{"compound": "VNbO4", "space_group": "I-4m2", "method": "PET-OMat-S (machine-learned potential)", "volume [Å3/atom]": 12.9}
{"compound": "InAlO3", "space_group": "R3c", "system": "-0.5% (0001) biaxial strain", "method": "PET-MAD-S 1.6 (machine-learned potential)", "volume [Å3/atom]": 10.1}
{"compound": "MoMn2Al5", "space_group": "I4/mmm", "system": "uniaxially strained by -4.5% along [100]", "method": "DFT-PBEsol", "volume [Å3/atom]": 13.6}
{"compound": "V5PtC2", "space_group": "Immm", "method": "DFT-HSE06", "volume [Å3/atom]": 11.3}
{"compound": "Cu12Ga3Ge", "space_group": "Fmm2", "system": "+1% (100) biaxial strain", "method": "DFT-r2SCAN", "volume [Å3/atom]": 12.4}
{"compound": "B-tantalum pentoxide", "system": "+2% (100) biaxial strain", "lab value": "unstrained Ta2O5 (Pmmm): volume 12.73 Å³/atom (diffraction)", "method": "DFT-HSE06", "volume [Å3/atom]": 12.4}
{"compound": "BaPtHgGa2", "space_group": "I-4m2", "method": "DFT-r2SCAN", "volume [Å3/atom]": 23.3}
{"compound": "FeCo2Ni9", "space_group": "P4/mmm", "system": "pressure: 8 GPa", "method": "optPBE-vdW", "volume [Å3/atom]": 10.6}
{"compound": "Nb2BiS6", "space_group": "C2/m", "system": "-0.5% (001) biaxial strain", "method": "DFT-r2SCAN", "volume [Å3/atom]": 23.4}
{"compound": "MgCd2Zn3Te6", "space_group": "Cm", "system": "-2.25% biaxial strain in the (010) plane", "method": "DFT-r2SCAN", "volume [Å3/atom]": 30.8}
{"compound": "NbW2Mo4", "space_group": "C2/m", "system": "pressure: 4 GPa", "method": "SOGGA", "volume [Å3/atom]": 15.4}
{"compound": "Pb2SnS3", "space_group": "Immm", "system": "input structure: Imm2", "method": "DFT-HSE06", "volume [Å3/atom]": 26.1}
{"compound": "Li7Mn5O12", "space_group": "P2/m", "system": "-3% biaxial strain in the (100) plane", "method": "MACE-MPA-0 (machine-learned potential)", "volume [Å3/atom]": 8.8}
{"compound": "Zr2Pb2S7Se", "space_group": "Cm", "system": "at 4 GPa", "method": "DFT-PBEsol", "volume [Å3/atom]": 22.2}
{"compound": "UPTe", "space_group": "P4/nmm", "lab value": "UPTe (I4/mmm): volume 23.85 Å³/atom (diffraction)", "method": "N12", "volume [Å3/atom]": 22.2}
{"compound": "RuZrNbN2", "space_group": "R3m", "system": "-2% uniaxial strain along [0001]", "method": "MACE-MPA-0 (machine-learned potential)", "volume [Å3/atom]": 12.4}
{"compound": "ordered Mg0.25Zn0.75Se", "space_group": "Cc", "method": "DFT-HSE06", "volume [Å3/atom]": 24.0}
{"compound": "TiRu2MoN4", "space_group": "P-3m1", "system": "pressure: 3 GPa", "method": "mBEEF", "volume [Å3/atom]": 9.8}
{"compound": "SrIn2O4", "space_group": "I4/mmm", "lab value": "SrIn2O4 (Pnma): volume 13.10 Å³/atom (diffraction)", "method": "PBEsol+D3(BJ)", "volume [Å3/atom]": 13.6}
{"compound": "NiTaF6", "space_group": "P4/mmm", "system": "P4/mmm configuration, 33% heteroatomic pairs", "method": "DFT-r2SCAN", "volume [Å3/atom]": 16.1}
{"compound": "PtAu4Mg4", "space_group": "I4/mmm", "method": "DFT-r2SCAN", "volume [Å3/atom]": 17.1}
{"compound": "Li2AuTaSe2S2", "space_group": "Fmm2", "method": "DFT-HSE06", "volume [Å3/atom]": 23.5}
{"compound": "Hf3VC3N", "space_group": "R3m", "method": "PET-MAD-S 1.6 (machine-learned potential)", "volume [Å3/atom]": 11.4}
{"compound": "ScMn3Cu12", "space_group": "P4/mmm", "method": "MACE-MPA-0 (machine-learned potential)", "remark": "not the ground state", "volume [Å3/atom]": 13.2}